Ta$_{3}$FeNi (space group Cmme), superlattice with a 2 + 2 repeat / HSE06 / near-Fermi-level density of states (DOS, window half-width ≈ 0.4 eV) 0.590 states/eV per atom / spin polarization around the Fermi energy -12.33 % / maximum atom-resolved spin moment 2.688 μ_B
K2FeRuO6 (space group Fm-3m), 1 + 1 superlattice / OFR2 / near-Fermi-level density of states (DOS, window half-width ≈ 0.4 eV) 0.443 states/eV per atom / spin polarization around the Fermi energy -6.86 % / maximum atom-resolved spin moment 3.649 μ_B
WAl$_{5}$ (space group P6$_{3}$22) / rSCAN / near-Fermi-level density of states (DOS, window half-width ≈ 0.4 eV) 0.171 states/eV per atom
CaYSeS (space group P4/mmm), superlattice with a 1 + 1 repeat / AM05+SOC / near-Fermi-level density of states (DOS, window half-width ≈ 0.4 eV) 0.310 states/eV per atom
PtRhIn$_{4}$ (space group Pmmn), superlattice with a 2 + 2 repeat / r²SCAN (remark: doubtful: the k-mesh, or the interpolation on it, may be too coarse) / near-Fermi-level density of states (DOS, window half-width ≈ 0.4 eV) 0.409 states/eV per atom
Fe$_{4}$Pt$_{6}$CoNi (space group P4/mmm), superlattice with a 2 + 2 repeat / PBEsol / near-Fermi-level density of states (DOS, window half-width ≈ 0.4 eV) 1.025 states/eV per atom / spin polarization around the Fermi energy -32.12 % / maximum atom-resolved spin moment 2.884 μ_B
BaCuSi$_{2}$ (space group Cmcm) / SCAN+rVV10 / near-Fermi-level density of states (DOS, window half-width ≈ 0.4 eV) 0.408 states/eV per atom
gamma-molybdenum monocarbide (space group P-6m2) / optB88-vdW / near-Fermi-level density of states (DOS, window half-width ≈ 0.4 eV) 0.239 states/eV per atom
TaNbB4 (space group P6/mmm), 1 + 1 superlattice / WC+SOC / near-Fermi-level density of states (DOS, window half-width ≈ 0.4 eV) 0.332 states/eV per atom
Hf2Sn2S7Te (space group Cm) / SCAN+rVV10 / near-Fermi-level density of states (DOS, window half-width ≈ 0.4 eV) 0.103 states/eV per atom
PdAu (space group R-3m), 4 + 4 superlattice / PBEsol / near-Fermi-level density of states (DOS, window half-width ≈ 0.4 eV) 0.840 states/eV per atom
BaCuGe2 (space group Cmcm) / v2-sregTM / near-Fermi-level density of states (DOS, window half-width ≈ 0.4 eV) 0.448 states/eV per atom
BaMg$_{2}$Pt (space group Cmcm) / PBEsol+SOC / near-Fermi-level density of states (DOS, window half-width ≈ 0.4 eV) 0.552 states/eV per atom
TiRh$_{2}$Si (space group I4/mmm) / vdW-DF-cx / near-Fermi-level density of states (DOS, window half-width ≈ 0.4 eV) 0.542 states/eV per atom
YOs$_{2}$ (space group Fd-3m) / HSE06 / near-Fermi-level density of states (DOS, window half-width ≈ 0.4 eV) 0.724 states/eV per atom
MnCoSi (space group Pnma) / r²SCAN / near-Fermi-level density of states (DOS, window half-width ≈ 0.4 eV) 0.319 states/eV per atom / spin polarization around the Fermi energy -11.46 % / maximum atom-resolved spin moment 3.438 μ_B [measured: ordered moment = 2.6 μB (for Mn, 4.2 K, neutron diffraction)]
OsRuAl$_{4}$ (space group Pmc2$_{1}$), superlattice with a 1 + 1 repeat / PBEsol / near-Fermi-level density of states (DOS, window half-width ≈ 0.4 eV) 0.387 states/eV per atom / Hill-averaged shear modulus G$_{H}$ 86.68 GPa / Young's modulus (Voigt–Reuss–Hill average) 224.5 GPa / maximum zone-centre phonon frequency ω$_{max}$ of the modelled cell 435.4 cm-1 / ν$_{H}$ 0.295 / polycrystalline longitudinal sound velocity 6.116 km s⁻¹
UCo$_{4}$Sn (space group F-43m) / OFR2 / near-Fermi-level density of states (DOS, window half-width ≈ 0.4 eV) 1.302 states/eV per atom
LaCoGeP (space group P4/nmm) / HSE06 / near-Fermi-level density of states (DOS, window half-width ≈ 0.4 eV) 0.298 states/eV per atom
tetragonal dimolybdenum boride / optB88-vdW / near-Fermi-level density of states (DOS, window half-width ≈ 0.4 eV) 0.662 states/eV per atom
HfLi$_{2}$Ag$_{2}$Hg (space group Cm) / r²SCAN / near-Fermi-level density of states (DOS, window half-width ≈ 0.4 eV) 0.425 states/eV per atom
Mg$_{2}$SiAl$_{2}$ (space group P2/m) / PBEsol / near-Fermi-level density of states (DOS, window half-width ≈ 0.4 eV) 0.392 states/eV per atom / maximum zone-centre phonon frequency ω$_{max}$ of the modelled cell 355.7 cm-1
NiPdB (space group P4/mbm), superlattice with a 1 + 1 repeat / r2SCAN+rVV10 / near-Fermi-level density of states (DOS, window half-width ≈ 0.4 eV) 0.528 states/eV per atom
Zr2Ta2SeSTe6 (space group P3m1), 1 + 1 superlattice / OFR2 / near-Fermi-level density of states (DOS, window half-width ≈ 0.4 eV) 0.444 states/eV per atom